DFT results

[the study of a defect (r2SCAN+rVV10, against HSE06's band edges)] titanium(IV) sulfide (TiS2) (R-3m, no. 166), point defect O(i): defect formation enthalpy at mid-gap E_F under the growth conditions most favourable to the defect = 1.53 eV, interstitial E_f at E_F = E_g/2 (elemental chemical potential) = -1.48 eV
[DFT (r2SCAN)] LaMg4Cu2 (P42/mnm, no. 136), (110)-oriented surface: surface energy γ = 0.94 J m⁻²
[r2SCAN+rVV10] La5RhSb2 (Pnma, no. 62): shear modulus μ = 24 GPa, Young's modulus (Y) = 64 GPa
[HSE06 with spin-orbit coupling where it matters, at 300 K] TlHoS2 (R-3m) (remark: without spin-orbit coupling): density of states effective mass of holes calculated with the HSE06 hybrid functional = 0.38 m_e
[DFT (r2SCAN)] Fe13Ni3 (Amm2), (211) surface: surface energy γ = 2.53 J m⁻²
[DFT (r2SCAN)] CrCo4 (I4/m), (121) surface: electron work function = 4.71 eV
[PET-MAD, on structures that it relaxed and DFT didn't] MnP-type nickel germanide, (011)-oriented surface (remark: on (011), with the saddle 0.24 eV below the gas): MLIP activation barrier E_a for H2S dissociation from the gas phase at MLIP-optimized geometries = 0.00 eV
[r2SCAN+rVV10, quasi-harmonic to first order] Ca2HfO4 (Pbam): thermal expansion coefficient along the c axis at 300 K calculated with r2SCAN = 8.1 10⁻⁶/K
[G₀W₀@r2SCAN] BaMg2S3 (Immm, no. 71): calculated G₀W₀ quasiparticle band gap = 3.75 eV
[DFT (r2SCAN)] BaBeSiO4 (Cm, no. 8): formation energy from the elements = -3.18 eV per atom
[r2SCAN+rVV10] Sc6CoSb2 (P-62m, no. 189): shear modulus μ = 48 GPa, Young's modulus (Y) = 119 GPa
[DFT (r2SCAN)] TiWTc2 (Fm-3m), (210) surface: electron work function = 4.17 eV
[DFT (r2SCAN)] Ga4As3P (P-43m): formation energy from the elements = -0.46 eV per atom
[hybrid DFT (HSE06)] ErBiO3 (Ibca, no. 73) (remark: 4f levels left out): calculated smallest valence-to-conduction band separation at the same k-point = 3.25 eV
[DFT (r2SCAN)] Zr3TlC2 (P63/mmc, no. 194), (10-10)-oriented surface: electron work function = 3.53 eV
[hybrid DFT (HSE06)] MgHfBr6 (R-3, no. 148): calculated band-gap energy = 3.72 eV
[DD-RSH-CAM with spin-orbit coupling] Zn2SnO4 (P4122): calculated band-gap energy = 4.71 eV
[r2SCAN+rVV10] Ba2GeAs2 (P21/c, no. 14): formation energy from the elements = -1.11 eV per atom
[DFT (r2SCAN)] LaCuSbO (P4/nmm): K_0 = 70 GPa
[r2SCANh] Ba2GeTe2Se2 (P21/m, no. 11): net magnetization = 0.00 μB/atom
[DFT (r2SCAN)] Yb5Si3 (I4/mcm, no. 140), (001)-oriented surface: surface energy γ = 1.06 J m⁻²
[DFT (r2SCAN)] cubic perovskite barium plutonate: ρ = 8.41 g cm⁻³, E_hull (compound itself excluded from the hull) = 46 meV per atom, E_coh = 6.05 eV per atom [observed: density = 8.52 g/cm³ (cubic)]
[DFT-PBEsol] scheelite-type barium molybdate (I41/a, no. 88): average linear CTE at 300 K from full quasi-harmonic PBEsol calculations = 13.3 10⁻⁶/K, PBEsol share of the thermal expansion from γ > 0 modes offset by γ < 0 modes at 300 K = 2 % [observed: linear thermal expansion coefficient = 8.53 10⁻⁶/K (powder, 298 to 1273 K, high-temperature X-ray diffraction)]
[G0W0 with spin-orbit coupling] strontium yttrium niobate (Sr2YNbO6) (P21/c, no. 14): calculated band-gap energy = 5.41 eV [observed: band gap = 3.9 eV (powder, diffuse reflectance)]
[HSE06+D3] ordered GaSb0.5P0.5 (I-42d, no. 122): formation energy from the elements = -0.31 eV per atom
[DFT (r2SCAN)] Fe2Al3Si3 (P21/c): surface energy for the energetically favored orientation and termination = 1.45 J m⁻², work function of the most stable termination of the lowest-energy surface = 4.39 eV
[DFT-PBEsol] Y3Ge5 (Fdd2, no. 43): K_0 = 83 GPa
[DFT (r2SCAN)] CrRuP (Pnma): formation energy from the elements = -0.63 eV per atom
[r2SCAN, with the LDA for the positron] CoGa2 (P4/mmm, no. 123): bulk positron lifetime = 177 ps
[DFT (r2SCAN)] Zr3O2 (R-3c, no. 167): K_0 = 189 GPa
[hybrid DFT (HSE06)] Cd8Zn3IrTe12 (P1, no. 1): calculated band-gap energy = 1.16 eV
[r2SCAN+rVV10] Ru2VGe (Fm-3m), (331) surface: electron work function = 4.38 eV